formula	space group	system	theory	remark	calculated minimum direct band gap [eV]	measured
orthorhombic CaBaSi(100)	Pnma, No. 62	12.7 Å slab	HSE06	doubtful: the gap is so narrow that the bands may be crossed or inverted	0.241	-
rhombohedral MgS₂(11-20)	R-3m, No. 166	5.9 Å slab	PBEsol	-	1.402	-
tetragonal SnFr₂I₄(100)	I4/mmm, No. 139	12.3 Å slab	HSE06	-	1.831	-
Cs2KI3	P-3m1	-	HSE12	-	5.118	-
tetragonal indium monoantimonide	P4₂/mnm, No. 136	-	HSE06	-	0.331	InSb (sphalerite, F-43m): band gap 0.17 eV (300 K, direct)
CuHg2BS4	I-4	-	HSE06	-	1.251	-
monoclinic Ga₂SeTe₂(010)	Cc, No. 9	14.0 Å slab	HISS	-	1.702	bulk Ga2SeTe2 (defect zincblende with ordered vacancy planes, F-43m): band gap 1.22 eV (optical transmission and reflectance)
rhombohedral Al₃InP₂Sb₂(11-20)	R3m, No. 160	4.2 Å slab	HSE06	-	2.487	-
monoclinic SbP₅(001)	P2₁/m, No. 11	5.4 Å slab	r²SCAN+SOC	-	0.759	-
monoclinic CaLi₂I₄(110)	C2/m, No. 12	4.3 Å slab	TASK	-	5.777	-
hexagonal lanthanum scandium oxide(11-20)	P-6m2, No. 187	11.9 Å slab	mBEEF	-	2.009	bulk LaScO3 (Pnma): band gap 6.0 eV (onset of optical conductivity)
CuAlSeTe	Cc	(010) surface, 4.1 Å film	HSE06	-	3.317	-